DFT results

According to PBE+D3(BJ), a two-dimensional crystal of InSe (R3m) (2 ML) has a cleavage energy of 0.32 J/m2.
According to r2SCAN meta-GGA, a (010)-oriented film of PdIn₂ (t_film ≈ 7 Å, surface ∥ parent {100}_tet, Ga replacing the outermost In) has an E_vac − E_F of 4.54 eV.
According to DFT (PBEsol), a two-dimensional crystal of InTe has an ionization energy of 5.45 eV.
According to LAK, a (110)-oriented B3 AlSb surface (slab thickness = 13.1 Å) has an ionization energy of 5.04 eV. When it is measured, the ionisation energy is 5.22 eV (single crystal, (110) face, 2e+17 carriers per cm³, 300 K, p-type, photoemission threshold).
At the HSEsol level, a two-dimensional crystal of ZnIn₂S₄ (remark: doubtful) shows an ionization energy of 7.08 eV.
At the DFT (PBEsol) level, Al₅Cu₂Ni₃ (C2/m) shows an average volume per atom of 12.9 Å³ per atom.
According to r2SCAN meta-GGA, ZnCd₅W₂N₈ (P1) has a conduction-band effective mass of 0.75 m_e.
At the DFT (PBE) level, Zn_Pt in PtNi₃Al₄ (C2/m) (substitution level 1/4) (remark: doubtful: it includes the strain energy of another functional's geometry) shows a substitution energy of 1.74 eV.
At the DFT-LDA level, a (001)-oriented Si-I surface (film thickness: 6.8 Å, termination: H) shows an E_surf with the bulk solid and H₂ molecules as reference states of 0.352 J/m2.
At the DFT (PBEsol) level, frohbergite (FeTe₂) shows an average volume per atom of 20.3 Å³ per atom. Measurements on it find a volume of 21.44 Å³/atom (diffraction).
According to HSE06@PBE, V_S⁰ in a sheet of GaS (36-site supercell) (remark: doubtful) has an ionization energy of 6.16 eV.
According to DFT (PBE), a (101̄1)-oriented Li₂HfN₂ surface (P3̄m1) (slab thickness = 7.5 Å) has an ionization energy of 3.32 eV.
According to PET-OMat-S (machine-learned potential), a (0001)-oriented K₃Sb surface (P6₃/mmc) (slab thickness = 5.3 Å) has a surface formation energy of 0.17 J/m2.
According to DFT (PBE), a (101̄0)-oriented film of MnZnTe₂ (about 11 Å thick, with sulfur in place of the outermost tellurium) has an E_vac − E_F of 5.20 eV.
According to HSE06 hybrid DFT, a (100)-oriented YAgTe₂ surface (P4̄2₁m) (slab thickness = 6.9 Å) has an EA of 3.79 eV.
At the SevenNet-l3i5 (machine-learned potential) level, MgZnF4 (I41md) shows an average volume per atom of 11.8 Å³ per atom.
At the r2SCAN meta-GGA level, Cd₃Zn₂S₃Se₂ (R3m) shows an average volume per atom of 24.3 Å³ per atom.
According to revTPSS, Si2CGe (Pmm2) has an electronic DOS in a window of about ±0.4 eV centered on the Fermi energy of 0.133 states/eV per atom.
According to DFT (PBEsol), a (100)-oriented ε-HfH₂ surface (I4/mmm) (slab thickness = 6.9 Å) has a calculated energy band gap of 0.00 eV.
According to PBE+D3(BJ), SnZnSe₂ (R3m) (remark: without LO-TO splitting) has a top zone-centre optical mode of 242 cm^-1.
According to PBE+D3(BJ), a (0001)-oriented hcp Mg surface (P6₃/mmc) (slab thickness = 15.5 Å) (remark: doubtful: it includes the strain energy of another functional's geometry) has a surface formation energy of 0.79 J/m2. In experiments on Mg (P63/mmc), the mean surface energy is 0.79 J/m².
According to r2SCAN meta-GGA, a (100)-oriented MoAs₂ surface (C2/m) (slab thickness = 3.9 Å) has a calculated energy band gap of 0.00 eV. Experimentally, bulk MoAs2 (C2/m) has a band gap of 0 eV (a metal, no gap).
At the DFT (PBEsol) level, AuPTeI (Pmc2₁) shows an E_f of -0.05 eV/atom.
According to DFT (PBE), V_Si⁰ (site 2 of 2) in Pd₂Si (P31m) (27-site supercell) has an electronic DOS in a window of about ±0.4 eV centered on the Fermi energy of 0.338 states/eV per atom.
At the DFT (PBEsol) level, SnPb₃F₈ (Pm3̄m) shows an E_f of -2.32 eV/atom.
According to DFT (PBEsol), a (101̄0)-oriented anti-NiAs-type NbN surface (slab thickness = 10.2 Å) has an E_vac − E_F of 3.76 eV. In the lab, NbN (phase not stated) shows a work function of 3.92 eV.
At the MACE-MPA-0 (machine-learned potential) level, Si2CSn (Pmn21) shows an average volume per atom of 18.3 Å³ per atom.
According to revPBE, a (110)-oriented WMo₃ surface (P4/mmm) (slab thickness = 9.0 Å) (remark: doubtful: it includes the strain energy of another functional's geometry) has a surface formation energy of 2.82 J/m2.
According to PBE0, V_Co⁰ (site 1 of 3) in Li₄Co₃OF₈ (Cm) (48-site supercell) has a calculated maximum gap around the Fermi energy of 2.169 eV, a calculated ε(lowest unoccupied) − ε(highest occupied) of 2.169 eV, a total spin magnetic moment of the cell of 22 μB and a largest on-site spin moment of 2.656 μB.
According to PBEsol+D3(BJ), the (11-20) surface of In2PSb (R3m) (4.4 Å film) has an EA of 3.47 eV.
At the r2SCAN meta-GGA level, Cd_Ga⁰ in MgCdGa₄O₈ (F4̄3m) (28-site supercell) (remark: doubtful) shows a calculated maximum gap around the Fermi energy of 1.900 eV.
At the PBE+D4 level, V_Se⁰ (site 2 of 2) in InGa₃Te₂Se₂ (P3m1) (relative to the pure elements, supercell of 32 atoms) (remark: doubtful: it includes the strain energy of another functional's geometry) shows a formation energy E_f of 2.77 eV.